Computed values

compound	space group	system	theory	remark	result	expt.
Lu5Ir2(001)	C2/c	10.4 Å film	r2SCAN	-	work function 3.33 eV	-
WNbS4	P-6m2	-	GFN1-xTB (tight binding)	-	density of states within about 0.4 eV of the Fermi level 0.500 states/eV per atom	-
V6MoAl	Amm2	Ga substituting for Al, 1 in 4	HISS	-	density of states within about 0.4 eV of the Fermi level 0.623 states/eV per atom	-
Mn3ZnF8	C222	-	PBEsol	not the ground state	largest spin moment on one atom 4.381 μB	-
TiMo5Al2	R-3m	neutral Mo vacancy (next to 4 Al, 9 Mo and 1 Ti), 32-atom cell, from the pure elements	HSE06	doubtful: it includes the strain energy of another functional's geometry	formation energy -0.44 eV	-
KAg2	P63/mmc	(10-10) surface, 14.9 Å film	r2SCAN	-	surface energy 0.33 J/m²	-
CaBi2O6	P4_2/mnm	-	r2SCAN	-	lattice constant a 5.013 Å; lattice constant c 10.11 Å	-
Mg5TiIr6	-	slab cut parallel to the (001) plane, about 13 Å thick ({110} on the underlying cubic axes), with Zn for the outermost Mg	PBEsol	-	mean distance to the nearest neighbour 2.604 Å; height between the outermost atoms 11.12 Å; distance from a replaced site to the nearest atom of the rest of the film 2.571 Å	-
Ti3Nb2Al2(0001)	R-3m	13.3 Å film	LDA	-	density of states within about 0.2 eV of the Fermi level 1.214 states/eV per atom	-
Sr2CaPbSe4	P2/m	neutral Pb-on-Ca antisite, 32-atom cell, from the pure elements	MACE-MPA-0 (machine-learned potential)	-	formation energy 2.95 eV	-
MgAl2HfO6	R3	-	HSE06	-	formation energy -3.23 eV per atom	-
Y3Fe4Ga4	I-43m	-	PET-OMat-S (machine-learned potential)	-	bulk modulus 79 GPa	-
MgAg3Ga3	R-3	-	r2SCAN	-	lattice constant a 7.704 Å; lattice constant c 15.62 Å	-
PtSi2	Pnnm	-	r²SCAN+SOC	-	formation energy -0.41 eV per atom	-
Ti4Cu2Al3Pt	Amm2	-	PET-OMat-S (machine-learned potential)	-	shear modulus (Hill average) 50.98 GPa; Young's modulus (Hill average) 135.0 GPa; highest zone-centre vibration of the computed cell 334.0 cm⁻¹; energy of mixing from Ti2CuAl2 and Ti2CuPt2 in the I4mm structure -36.13 meV/atom; Poisson's ratio (Hill average) 0.324; longitudinal speed of sound in a polycrystal 5.467 km/s	-
Zr3AlS	Cmcm	-	r2SCAN	-	density of states within about 0.4 eV of the Fermi level 0.638 states/eV per atom	-
RuO3	P6322	P substituting for O, 1 in 18	HSE06	doubtful: it includes the strain energy of another functional's geometry	substitution energy -5.04 eV	-
ordered Mg0.4Cd0.6Te(100)	Imm2	9.2 Å film	TPSS	-	calculated smallest direct gap 2.067 eV	Mg0.4Cd0.6Te (alloy, F-43m): band gap 2.35 eV (film, 5 K)
BaSrCdAs2(010)	Cmc2_1	8.7 Å film	PBEsol+D3(BJ)	-	electron affinity 1.43 eV	-
AlInGaTe3	C2/m	-	PET-OMat-S (machine-learned potential)	-	formation energy -0.26 eV per atom	-
Al2SiS(110)	I-42d	3.9 Å film	WC	doubtful: it includes the strain energy of another functional's geometry	surface energy 0.66 J/m²	-
FrZnAs	P6_3/mmc	neutral As antisite on the Zn site (AsZn), 24-atom cell	r2SCAN	doubtful: the moment doesn't fit the electron count, so bands are partly filled on this k-mesh	net spin moment of the cell 0.556 μB; largest spin moment on one atom 0.080 μB	-
Co2Pt	-	slab cut parallel to the (110) plane, about 7 Å thick ({100} on the underlying cubic axes)	AM05	-	magnetic moment 1.30 μB per atom	-
cadmium telluride(101)	P4_2/mnm	11.9 Å film	r2SCAN	-	ionization energy 5.66 eV	CdTe (F-43m): ionisation energy 5.7 eV